First-principles data

VCl3 (R-3)
functional: r²SCAN-L
spin magnetic moment of V: 1.70 μ_B

Li₂In₂GeS₆ (Cc, #9)
functional: revPBE+D3
V/N: 21 Å³ per atom
measured: volume 22.29 Å³/atom (296 K, diffraction)

uranium diarsenide (P4/nmm, #129)
functional: r²SCAN+D4
remark: in its own antiferromagnetic order
magnetization M: 0.0 μB per atom

KV₄O₁₀ (potassium vanadium oxide) (Cmcm, #63)
functional: r²SCAN+U
spin magnetic moment of V: 0.29 μ_B

lime (CaO), at the r2SCAN geometry
functional: diffusion Monte Carlo
energy required to separate the solid into free neutral atoms: 5.53 eV/atom
measured: cohesive energy 254 kcal/mol (six-coordinate structure)

CoPt3 (Pm-3m)
functional: optB88-vdW
magnetization M: 0.7 μB per atom
measured: saturation moment per atom 0.61 μB

ZrS3 (P21/m)
functional: vdW-DF-cx
ΔH_f: -1.3 eV/atom
measured: formation enthalpy -619.8 kJ/mol (powder, assessed value from Chemical Thermodynamics of Zirconium)

EuIrGe3 (I4mm)
functional: optB88-vdW
ΔH_f: -0.6 eV/atom

wulfenite (PbMoO4) (I41/a), on the r2SCAN structure
functional: r²SCAN0
theoretical energy gap: 4.7 eV

Rb₃Sb₂Br₉ (P3̄m1, #164)
functional: LAK
V/N: 37 Å³ per atom
measured: volume 37.89 Å³/atom (diffraction)

C15 ZrCo2 (Fd-3m)
functional: BLYP
ΔH_f: -0.3 eV/atom
measured: formation enthalpy -107 kJ/mol (298 K, direct synthesis calorimetry)

Li₃NiCoMnO₆ (C2, #5)
functional: BEEF-vdW
ΔH_f: -1.6 eV/atom